DFT results

Compound	Space group	System	Theory	Result	observed
beta-Sn	-	P = 4.5 GPa	PBE+D3(BJ)	density of states within about 0.2 eV of the Fermi level 0.441 states/eV per atom; mean Fermi velocity 13.38 10⁵ m/s	-
Ag	Fm$\bar{3}$m, cubic	-	PBEsol	density of states within about 0.2 eV of the Fermi level 0.263 states/eV per atom; mean Fermi velocity 14.19 10⁵ m/s; Drude plasma energy (mean over directions) 9.207 eV; resistivity times mean free path, ρλ (mean over directions) 8.336 10⁻¹⁶ Ω m²	plasma energy = 8.9 eV (Drude fit to optical data)
Ni$_3$InN	Pm$\bar{3}$m, cubic	-	PBE+rVV10L	density of states within about 0.2 eV of the Fermi level 0.380 states/eV per atom	-
rock-salt LaS	Fm$\bar{3}$m, cubic	+2% (001) biaxial strain	optB88-vdW	density of states within about 0.2 eV of the Fermi level 0.515 states/eV per atom; mean Fermi velocity 7.937 10⁵ m/s; energy relative to the unstrained cell 13.50 meV/atom; mean in-plane stress, positive in tension 3.941 GPa	-
MoP	P-6m2	+1.6% uniaxial strain along [0001]	PBEsol	density of states within about 0.2 eV of the Fermi level 0.374 states/eV per atom; mean Fermi velocity 6.422 10⁵ m/s; Drude plasma energy (mean over directions) 5.583 eV; Drude plasma energy (in the basal plane) 5.240 eV; Drude plasma energy (along c) 6.212 eV; resistivity times mean free path, ρλ (mean over directions) 11.07 10⁻¹⁶ Ω m²	-
La3YN	Pm-3m	-	PBEsol	density of states within about 0.2 eV of the Fermi level 1.033 states/eV per atom; shear modulus (Hill average) 31.81 GPa; Young's modulus (Hill average) 80.35 GPa; elastic constant C11 94.56 GPa; elastic constant C12 37.49 GPa; elastic constant C44 34.20 GPa	-
fcc Cu	-	-1.6% (001) biaxial strain	PBEsol	density of states within about 0.2 eV of the Fermi level 0.297 states/eV per atom; mean Fermi velocity 10.88 10⁵ m/s; Drude plasma energy (mean over directions) 9.128 eV; Drude plasma energy (in the basal plane) 9.115 eV; Drude plasma energy (along c) 9.152 eV; resistivity times mean free path, ρλ (mean over directions) 6.455 10⁻¹⁶ Ω m²	unstrained Cu (Fm-3m): plasma energy = 9.3 eV (bulk, Drude parameter), plasma energy = 9.3 eV (optical constants), plasma energy = 8.9 eV
Nb$_2$TaRu$_3$	P4/mmm, tetragonal	-	vdW-DF-cx	density of states within about 0.2 eV of the Fermi level 1.001 states/eV per atom	-
Ag$_2$CuRu	P3m1, trigonal	in the Ag$_2$CuAl lattice	PBEsol	density of states within about 0.2 eV of the Fermi level 0.851 states/eV per atom; mean Fermi velocity 3.704 10⁵ m/s; spin polarisation near the Fermi level 0.43 %; Drude plasma energy (mean over directions) 5.519 eV; Drude plasma energy (in the basal plane) 5.844 eV; Drude plasma energy (along c) 4.805 eV	-
fluorite-type CoSi$_2$	Fm$\bar{3}$m, cubic	-2% uniaxial deformation along [001]	r2SCAN	density of states within about 0.2 eV of the Fermi level 0.320 states/eV per atom; mean Fermi velocity 7.838 10⁵ m/s; Drude plasma energy (mean over directions) 6.572 eV; Drude plasma energy (in the basal plane) 6.634 eV; Drude plasma energy (along c) 6.446 eV; resistivity times mean free path, ρλ (mean over directions) 9.285 10⁻¹⁶ Ω m²	unstrained CoSi2 (Fm-3m): plasma energy = 5.8 eV (optical)
Zr$_4$Al$_2$CN	P$\bar{3}$m1, trigonal	in the Ti$_4$Al$_2$CN lattice	r2SCAN	density of states within about 0.2 eV of the Fermi level 0.378 states/eV per atom	-
β-MoB$_2$	R$\bar{3}$m, rhombohedral	-	r2SCAN	density of states within about 0.2 eV of the Fermi level 0.298 states/eV per atom; Drude plasma energy (mean over directions) 6.283 eV; Drude plasma energy (in the basal plane) 5.550 eV; Drude plasma energy (along c) 7.537 eV; resistivity times mean free path, ρλ (mean over directions) 8.887 10⁻¹⁶ Ω m²; resistivity times mean free path, ρλ (in the basal plane) 10.56 10⁻¹⁶ Ω m²	-
ReP$_2$	P6$_3$/mmc, hexagonal	-	r2SCAN	density of states within about 0.2 eV of the Fermi level 0.428 states/eV per atom	-
Ti2C	R-3m	-	PBEsol	density of states within about 0.2 eV of the Fermi level 0.600 states/eV per atom; mean Fermi velocity 2.989 10⁵ m/s; Drude plasma energy (mean over directions) 3.682 eV; Drude plasma energy (in the basal plane) 4.008 eV; Drude plasma energy (along c) 2.922 eV; resistivity times mean free path, ρλ (mean over directions) 12.33 10⁻¹⁶ Ω m²	-
antiperovskite La$_3$InN	Pm$\bar{3}$m, cubic	-	PBEsol	density of states within about 0.2 eV of the Fermi level 0.503 states/eV per atom; Drude plasma energy (mean over directions) 3.601 eV; resistivity times mean free path, ρλ (mean over directions) 19.02 10⁻¹⁶ Ω m²	-
MoTiC$_2$	P$\bar{3}$m1, trigonal	-	PW91	density of states within about 0.2 eV of the Fermi level 0.495 states/eV per atom; mean Fermi velocity 3.109 10⁵ m/s	-
A15 Mo$_3$Al	Pm$\bar{3}$n, cubic	P = 3 GPa	PBEsol	density of states within about 0.2 eV of the Fermi level 0.410 states/eV per atom	-
fcc Ti	-	-	PBEsol	density of states within about 0.2 eV of the Fermi level 1.647 states/eV per atom; mean Fermi velocity 3.559 10⁵ m/s; Drude plasma energy (mean over directions) 6.028 eV; resistivity times mean free path, ρλ (mean over directions) 5.266 10⁻¹⁶ Ω m²	Ti (P63/mmc): plasma energy = 2.52 eV (Drude fit by eye to infrared optical constants)
Sc3In	Pm-3m	-	PBEsol	density of states within about 0.2 eV of the Fermi level 1.799 states/eV per atom; mean Fermi velocity 1.722 10⁵ m/s; shear modulus (Hill average) 35.86 GPa; Young's modulus (Hill average) 91.15 GPa; elastic constant C11 101.3 GPa; elastic constant C12 48.81 GPa	-
VTa$_2$C$_3$	P$\bar{3}$m1, trigonal	in the ZrTa$_2$C$_3$ lattice	r2SCAN	density of states within about 0.2 eV of the Fermi level 0.483 states/eV per atom	-
AgCuAl2	P2/m	-	r2SCAN	density of states within about 0.2 eV of the Fermi level 0.298 states/eV per atom; mean Fermi velocity 9.061 10⁵ m/s	-
TiTa$_2$Al	P4/mmm, tetragonal	-	AM05	density of states within about 0.2 eV of the Fermi level 1.083 states/eV per atom; mean Fermi velocity 2.917 10⁵ m/s	-
IrO$_2$	P4$_2$/mnm, tetragonal	+2.4% biaxial (001) strain at constant perpendicular cell length	LDA	density of states within about 0.2 eV of the Fermi level 0.512 states/eV per atom; energy relative to the unstrained cell 23.74 meV/atom; mean in-plane stress, positive in tension 14.42 GPa	-
Li$_2$F	P$\bar{3}$m1, trigonal	-	PBEsol	density of states within about 0.2 eV of the Fermi level 0.135 states/eV per atom; Drude plasma energy (mean over directions) 4.444 eV; Drude plasma energy (in the basal plane) 5.356 eV; Drude plasma energy (along c) 1.365 eV; resistivity times mean free path, ρλ (mean over directions) 20.28 10⁻¹⁶ Ω m²; resistivity times mean free path, ρλ (in the basal plane) 13.96 10⁻¹⁶ Ω m²	-